| Formula | Space group | Case | Theory | Calculated band gap [eV] | experiment |
|---|---|---|---|---|---|
| CoCuSn$_2$ | P$\bar{3}$m1 | (10$\bar{1}$0) slab, 10.3 Å thick film | PBEsol | 0.0 | - |
| GeSiO$_4$ | P2$_1$/c | (001) slab, 9.4 Å thick film | HSE06 | 4.4 | - |
| rutile SnO$_2$ | - | - | MS2 | 1.1 | band gap 3.5 eV (rutile) |
| NiSi$_2$ | Fm$\bar{3}$m | (111) slab, 15.6 Å thick film | LDA (VWN) | 0.0 | - |
| Na$_3$LiI$_4$ | R$\bar{3}$m | - | WC | 3.7 | - |
| In$_2$SeS | P3m1 | 2D sheet, 1 ML | HSE06@PBE | 2.5 | - |
| Be$_3$ZnSTe$_3$ | R3m | - | PBE | 1.8 | - |
| InAlN$_2$ | R3m | (11$\bar{2}$0) slab, 6.6 Å thick film | HSE06@PBE | 2.0 | Al0.5In0.5N (alloy, wurtzite, P63mc): optical gap 2.56 eV (film, sputtered on sapphire, degenerate n-type 10^20-10^21 cm-3, Burstein-Moss shifted) |
| rhombohedral Bi | R-3m | (11-20) surface, 11.3 Å film | LDA | 0.0 | bulk Bi (R-3m): smallest direct gap 0.01 eV (semimetal, gap at L point, approximate) |
| SnSi2Ge3 | Imm2 | - | PBEsol | 0.2 | - |
| TiSnO$_4$ | Cmmm | (010) slab, 6.7 Å thick film | PBEsol | 2.3 | - |
| Li4H8O4I2BrCl | Pm | - | HSE06@PBE | 5.2 | - |
| Na2Zn2S3 | P21/c | - | HSE06@PBE | 3.2 | Na2Zn2S3 (C2/c): band gap 3.6 eV (powder, diffuse reflectance) |
| Si$_3$Ge | Fmm2 | - | HSE06 | 0.7 | - |
| CaTe | - | (110) film, about 9 Å thick | HSE06 | 2.4 | - |
| TiMoC | I$\bar{4}$m2 | (100) slab, 6.3 Å thick film | PBEsol | 0.0 | - |
| Na$_5$ClBr$_4$ | I4/mmm | - | HSE06 | 5.4 | - |
| fcc Pt | - | (110) slab, 8.4 Å thick film | PBE | 0.0 | bulk Pt (Fm-3m): band gap 0 eV (a metal, no gap) |
| NaBeAs | P6$_3$/mmc | (11$\bar{2}$0) slab, 9.6 Å thick film | HSEsol | 2.1 | - |
| In3Se2S | Cm | - | r²SCAN+D3(BJ) | 1.0 | - |
| BiSbTe$_4$ | C2/m | - | r2SCAN | 0.0 | - |
| CdCl$_2$ | P$\bar{4}$m2 | - | GW (G₀W₀@LDA) | 5.1 | CdCl2 (phase not stated): band gap 6.7 eV (35 K, approximate, onset of interband transition above exciton peak, reflectance) |
| Ta$_2$O$_5$ | - | (010) thin film, thickness ~13 Å, Se replacing the outermost O atoms | PBE | 0.0 | - |
| VCl3 | R-3 | - | r2SCAN | 0.5 | VCl3 (R-3): band gap 2.08 eV (film, 1 layer, 4.3 K, scanning tunnelling spectroscopy) |
| KSbS2 | C2/c | (001) surface, 5.9 Å film | HSE06@PBE | 2.2 | bulk KSbS2 (C2/c): band gap 1.67 eV (polycrystal, 300 K, database entry flagged as not calculated) |
| Mg$_3$Zn$_2$O$_5$ | C2/m | (100) slab, 12.9 Å thick film | HSE06+D4 | 0.8 | - |
| Sr$_2$ZrSnO$_6$ | Fm$\bar{3}$m | - | PBEsol | 4.1 | - |
| Sn2Si3C2Ge3 | R3m | (11-20) surface, 7.4 Å film | vdW-DF-C09 | 0.0 | - |
| W$_4$BO | I$\bar{4}$m2 | (100) slab, 8.7 Å thick film | RPBE | 0.0 | - |
| Si$_2$Ge$_2$H | - | 2D sheet, F substitution at the outermost H sites | HSE06@PBE | 1.1 | - |
| HfWNi$_4$ | - | (100) thin film, ~8 Å thick ({001} of the parent tetragonal lattice) | SCAN | 0.0 | - |
| rock-salt HfN | Fm$\bar{3}$m | (001) slab, 11.3 Å thick film | LDA (VWN) | 0.0 | bulk HfN (Fm-3m): band gap 0 eV (a metal, no gap) |